Q: What does DD-RSH-CAM give for tungstenite (WS2) (P6_3/mmc)?
A: The calculated band gap is 1.55 eV.
Experiment gives it a band gap of 1.35 eV (2H).

Task: estimate the HLE16 result for Zn2SnGeAs4 (I-4).
Answer: calculated band gap 0.43 eV

Q: What does HSE06 hybrid DFT give for ordered Mg0.75Zn0.25O (C2/m) (+0.75% (100) biaxial strain)?
A: The calculated band gap is 5.04 eV.

Task: estimate the r2SCAN meta-GGA result for K2HgSiSe4 (I-42m) (-2.4% uniaxial strain along [001]).
Answer: calculated band gap 2.22 eV

Task: estimate the HSE06 hybrid DFT result for V2Os3 (I4/mmm).
Answer: calculated band gap 0.00 eV

Q: What does optB88-vdW give for Ni2AuIn (P4/mmm)?
A: The calculated band gap is 0.00 eV.

Q: What does HSE06 hybrid DFT give for Zr6PtSb2 (P-62m)?
A: The calculated band gap is 0.00 eV.

Q: What does r2SCAN+SOC give for TiNb2GaC3 (R3m)?
A: The calculated band gap is 0.00 eV.

Task: estimate the WC result for BaLaPd2P2 (P-3m1).
Answer: calculated band gap 0.00 eV

Task: estimate the DFT-LDA result for Sc2Te3 (R-3).
Answer: calculated band gap 0.21 eV

Q: What does DFT (PBEsol) give for MoRu3RhAl3 (Amm2)?
A: The calculated band gap is 0.00 eV.

Task: estimate the HSE06 hybrid DFT result for ordered In0.5Ga0.5As0.25P0.5Sb0.25 (P2) (P = 1 GPa).
Answer: calculated band gap 0.66 eV

Q: What does vdW-DF-cx give for CdHgZn3S3Te2 (Cm)?
A: The calculated band gap is 0.21 eV.

Q: What does GW (G0W0 from HSE06) give for CdI2-type SnSe2?
A: The calculated band gap is 1.48 eV.
Experimentally, SnSe2 (P-3m1) has a band gap of 1.0 eV.

Q: What does PBEsol+SOC give for AgAlSiSe4 (I-4) (-1% axial strain in the [001] direction)?
A: The calculated band gap is 1.66 eV.

Q: What does HSE06 hybrid DFT give for CuInSiS4 (I-4) (+0.5% (001) biaxial strain)?
A: The calculated band gap is 2.71 eV.

Task: estimate the DFT (PBEsol) result for zinc-blende AlAs (F-43m) (-1.5% biaxial strain in the (001) plane).
Answer: calculated band gap 1.21 eV
Experiment gives unstrained AlAs (zincblende, F-43m) a band gap of 2.13 eV (300 K).

Q: What does TM give for In3BP4 (P-4m2)?
A: The calculated band gap is 0.29 eV.

Q: What does r2SCAN+D3(BJ) give for AcHgO6I (P312)?
A: The calculated band gap is 2.09 eV.

Q: What does DFT (PBEsol) give for In3GaP3As (Cm) (+2.4% biaxial strain in the (001) plane, other dimensions held) (remark: doubtful: the gap is so narrow that the bands may be crossed or inverted)?
A: The calculated band gap is 0.08 eV.

Q: What does SCAN give for CsLaTe2 (R3m)?
A: The calculated band gap is 2.07 eV.

Task: estimate the DFT (PBEsol) result for Ba6Sr2CaZn3 (Cmm2) (remark: doubtful: it relaxed to a cell whose proportions differ from the given one's by over 8%).
Answer: calculated band gap 0.00 eV

Task: estimate the PBEsol+D3(BJ) result for ordered In0.5Ga0.5P0.25As0.75 (Pmm2).
Answer: calculated band gap 0.20 eV

Task: estimate the HSE06 hybrid DFT result for LaWN3 (P2_1/m).
Answer: calculated band gap 2.69 eV
Experimentally, LaWN3 (R3c) has a band gap of 1.2 eV (powder).